Simulation summary

[HSE06 hybrid DFT] tetragonal InLu2Zr in P4/mmm, No. 123, same cell size and shape as Sc2ZrIn: minimum optical phonon frequency ω_min at the Γ point (imaginary modes negative) = 92.52 cm⁻¹
[GGA-PBEsol] trigonal ordered Zn0.5Hg0.5Te in P3m1, No. 156, +3% biaxial strain in (11-20), no Poisson relaxation: energy relative to the unstrained structure = 17.06 meV atom⁻¹, average in-plane stress (tensile positive) = 2.741 GPa
[r2SCAN meta-GGA] orthorhombic CuMgZn in Imma, No. 74: EPC constant λ = 0.202, conduction-electron mean free path at 300 K = 25.88 nm
[r2SCAN meta-GGA] tetragonal MoNV in P4/nmm, No. 129, same cell size and shape as NbMoN (remark: without LO-TO splitting): ω_max(Γ) = 547 cm⁻¹
[HSE06+D3(BJ)] trigonal CSc2 in P-3m1, No. 164: minimum optical phonon frequency ω_min at the Γ point (imaginary modes negative) = 209.6 cm⁻¹
[HSE06 hybrid DFT] Cd4Se2STe in Cmmm: volume per atom = 24 Å³/atom
[r2SCAN meta-GGA] chalcopyrite CuGaSe2, +1.6% uniaxial deformation along [100]: volume per atom = 22 Å³/atom [experiment: unstrained CuGaSe2 (I-42d): volume 21.76 Å³/atom (293 K, diffraction)]
[LDA+U] fluorite-type CrO2: volume per atom = 8 Å³/atom [experiment: CrO2 (P42/mnm): volume 9.50 Å³/atom (diffraction)]
[r²SCAN+SOC] YTiN2 in R-3m: volume per atom = 12 Å³/atom
[PET-OMat-S (machine-learned potential)] monoclinic Ag2Ba2Br5I in Cm, No. 8: bulk modulus B0 = 20 GPa
[GGA-PBEsol] tetragonal Ag2CuSn in I4/mmm, No. 139: ΔEf = 0.0 eV/atom
[r2SCAN meta-GGA] tetragonal PRu2Si in P4/mmm, No. 123: ρλ along the c-axis = 11.49 10⁻¹⁶ Ω m²